Calculations on L12 ZrIr3 (+1.5% biaxial strain in the (001) plane) with DFT-PBEsol yield an e-ph resistivity at 300 K (I ∥ ab) of 10.50 μΩ·cm, a c-axis resistivity due to electron-phonon scattering at 300 K of 9.831 μΩ·cm, a λ_e-ph of 0.361 and an average distance an electron travels between collisions at 300 K of 9.885 nm.
Calculations on WHfN2 in P-6m2 (on the lattice of WMoN2) with DFT-r2SCAN (remark: doubtful) yield an e-ph resistivity at 300 K (I ∥ ab) of 17.86 μΩ·cm, a c-axis resistivity due to electron-phonon scattering at 300 K of 163.1 μΩ·cm, a λ_e-ph of 0.130 and an average distance an electron travels between collisions at 300 K of 18.02 nm.
Experiment gives In (I4/mmm) a resistivity of 8.33 μΩ cm (in the basal plane, 298 K), a resistivity of 8 μΩ cm (tetragonal, single crystal, along c, 298 K) and an electron–phonon coupling constant of 0.834 (fct, tunnelling spectroscopy). Calculations on body-centered tetragonal In with DFT-r2SCAN yield an e-ph resistivity at 300 K (I ∥ ab) of 10.14 μΩ·cm, a c-axis resistivity due to electron-phonon scattering at 300 K of 10.76 μΩ·cm, a λ_e-ph of 1.248 and an average distance an electron travels between collisions at 300 K of 7.230 nm.
With DFT-r2SCAN, we obtain for ordered W0.5Mo0.5 in P4/nmm an e-ph resistivity at 300 K (I ∥ ab) of 6.383 μΩ·cm, a c-axis resistivity due to electron-phonon scattering at 300 K of 6.366 μΩ·cm, a λ_e-ph of 0.320 and an average distance an electron travels between collisions at 300 K of 14.91 nm.
With DFT-r2SCAN, we obtain for TiTaC2 in P4/mmm an e-ph resistivity at 300 K (I ∥ ab) of 15.79 μΩ·cm, a c-axis resistivity due to electron-phonon scattering at 300 K of 14.54 μΩ·cm, a λ_e-ph of 0.530 and an average distance an electron travels between collisions at 300 K of 6.404 nm.
As measured, ZrB2 (AlB2 type, P6/mmm) at ambient pressure has a resistivity of 9.2 μΩ cm (293 K). As measured, ZrB2 (AlB2-type hexagonal, P6/mmm) at ambient pressure has a resistivity of 10 μΩ cm (ceramic, 300 K, four-probe ac resistivity). With DFT-r2SCAN, we obtain for AlB2-type ZrB2 in P6/mmm (at 10 GPa) an e-ph resistivity at 300 K (I ∥ ab) of 4.173 μΩ·cm, a c-axis resistivity due to electron-phonon scattering at 300 K of 5.130 μΩ·cm, a λ_e-ph of 0.119 and an average distance an electron travels between collisions at 300 K of 53.79 nm.
With DFT-PBEsol, we obtain for HfTaC2 in P4/nmm (2 + 2 superlattice) an e-ph resistivity at 300 K (I ∥ ab) of 22.45 μΩ·cm, a c-axis resistivity due to electron-phonon scattering at 300 K of 23.40 μΩ·cm, a λ_e-ph of 0.568 and an average distance an electron travels between collisions at 300 K of 6.108 nm.
With DFT-PBEsol, we obtain for MoRu3 in P-6m2 an e-ph resistivity at 300 K (I ∥ ab) of 14.57 μΩ·cm, a c-axis resistivity due to electron-phonon scattering at 300 K of 19.45 μΩ·cm, a λ_e-ph of 0.733 and an average distance an electron travels between collisions at 300 K of 4.405 nm.
In the lab, Mg (P63/mmc) shows a resistivity of 4.5 μΩ cm (hcp, in the basal plane, 293 K), a resistivity of 3.94 μΩ cm (single crystal, along c, 300 K) and an electron–phonon coupling constant of 0.29 (hcp, tunnelling, proximity tunnel effect). Calculations on hcp Mg in P6_3/mmc with DFT-PBEsol yield an e-ph resistivity at 300 K (I ∥ ab) of 3.999 μΩ·cm, a c-axis resistivity due to electron-phonon scattering at 300 K of 3.508 μΩ·cm, a λ_e-ph of 0.242 and an average distance an electron travels between collisions at 300 K of 26.28 nm.
When Ti (P63/mmc) is measured, the electron–phonon coupling constant is 0.38 (by McMillan's formula, from Tc and Debye temperature, mu* = 0.13). When Ti (hexagonal, P63/mmc) is measured, the resistivity is 48 μΩ cm (single crystal, along c, 298 K). When Ti (α, hexagonal close-packed, P63/mmc) is measured, the resistivity is 45.35 μΩ cm (single crystal, in the basal plane, 298 K). With DFT-PBEsol, we obtain for Ti in P6/mmm an e-ph resistivity at 300 K (I ∥ ab) of 50.85 μΩ·cm, a c-axis resistivity due to electron-phonon scattering at 300 K of 50.20 μΩ·cm, a λ_e-ph of 0.472 and an average distance an electron travels between collisions at 300 K of 3.213 nm.
When unstrained ZrN (Fm-3m) is measured, the resistivity is 21.1 μΩ cm (298 K) and the electron–phonon coupling constant is 0.627 (by McMillan's formula from the critical temperature). When unstrained ZrN (cubic, Fm-3m) is measured, the resistivity is 20 μΩ cm (293 K). With DFT-r2SCAN, we obtain for rock-salt ZrN in Fm-3m (-0.75% biaxial strain in the (001) plane) an e-ph resistivity at 300 K (I ∥ ab) of 13.31 μΩ·cm, a c-axis resistivity due to electron-phonon scattering at 300 K of 14.96 μΩ·cm, a λ_e-ph of 0.828 and an average distance an electron travels between collisions at 300 K of 4.972 nm.
With DFT-PBEsol, we obtain for Ti2CN in P-6m2 an e-ph resistivity at 300 K (I ∥ ab) of 41.77 μΩ·cm, a c-axis resistivity due to electron-phonon scattering at 300 K of 8.469 μΩ·cm, a λ_e-ph of 0.465 and an average distance an electron travels between collisions at 300 K of 7.916 nm.
With DFT-r2SCAN, we obtain for Ta2NbCN2 in P-6m2 an e-ph resistivity at 300 K (I ∥ ab) of 17.15 μΩ·cm, a c-axis resistivity due to electron-phonon scattering at 300 K of 97.74 μΩ·cm and an average distance an electron travels between collisions at 300 K of 6.677 nm.
Calculations on Hf2Si in I4/mcm with DFT-PBEsol (remark: doubtful) yield an e-ph resistivity at 300 K (I ∥ ab) of 34.05 μΩ·cm and a c-axis resistivity due to electron-phonon scattering at 300 K of 13.56 μΩ·cm.
As measured, Ti2AlN (P63/mmc) has a resistivity of 34.3 μΩ cm (300 K, residual resistivity ratio 2.8) and a resistivity of 25 μΩ cm (ceramic). Calculations on H-phase Ti2AlN with DFT-r2SCAN yield an e-ph resistivity at 300 K (I ∥ ab) of 16.13 μΩ·cm, a c-axis resistivity due to electron-phonon scattering at 300 K of 24.26 μΩ·cm, a λ_e-ph of 0.282 and an average distance an electron travels between collisions at 300 K of 8.206 nm.
When unstrained Ti2CGe (211 MAX phase, P63/mmc) is measured, the resistivity is 30 μΩ cm (300 K). With DFT-PBEsol, we obtain for MAX-phase Ti2CGe (+2% biaxial strain in the (0001) plane) an e-ph resistivity at 300 K (I ∥ ab) of 16.12 μΩ·cm, a c-axis resistivity due to electron-phonon scattering at 300 K of 23.09 μΩ·cm, a λ_e-ph of 0.344 and an average distance an electron travels between collisions at 300 K of 7.789 nm.
Experimentally, Zr0.5Nb0.5C (alloy, Fm-3m) has a resistivity of 68 μΩ cm (before irradiation). With DFT-r2SCAN, we obtain for ZrNbC2 in P4/mmm (1 + 1 superlattice) an e-ph resistivity at 300 K (I ∥ ab) of 31.36 μΩ·cm, a c-axis resistivity due to electron-phonon scattering at 300 K of 19.96 μΩ·cm, a λ_e-ph of 0.805 and an average distance an electron travels between collisions at 300 K of 4.516 nm.
When RuO2 (P42/mnm) at ambient pressure is measured, the resistivity is 40 μΩ cm (298 K) and the resistivity is 36 μΩ cm (along c, 295 K, AC four-probe). Calculations on RuO2 in P42/mnm (at 1.5 GPa) with DFT-PBEsol yield an e-ph resistivity at 300 K (I ∥ ab) of 38.45 μΩ·cm, a c-axis resistivity due to electron-phonon scattering at 300 K of 40.02 μΩ·cm, a λ_e-ph of 0.912 and an average distance an electron travels between collisions at 300 K of 4.388 nm.
With DFT-r2SCAN, we obtain for TiVB2 in P4/mmm (on the lattice of TiVC2) an e-ph resistivity at 300 K (I ∥ ab) of 4.901 μΩ·cm, a c-axis resistivity due to electron-phonon scattering at 300 K of 4.973 μΩ·cm, a λ_e-ph of 0.281 and an average distance an electron travels between collisions at 300 K of 17.54 nm.
With DFT-r2SCAN, we obtain for LaZn5 in P6/mmm an e-ph resistivity at 300 K (I ∥ ab) of 37.48 μΩ·cm, a c-axis resistivity due to electron-phonon scattering at 300 K of 22.27 μΩ·cm, a λ_e-ph of 0.543 and an average distance an electron travels between collisions at 300 K of 6.374 nm.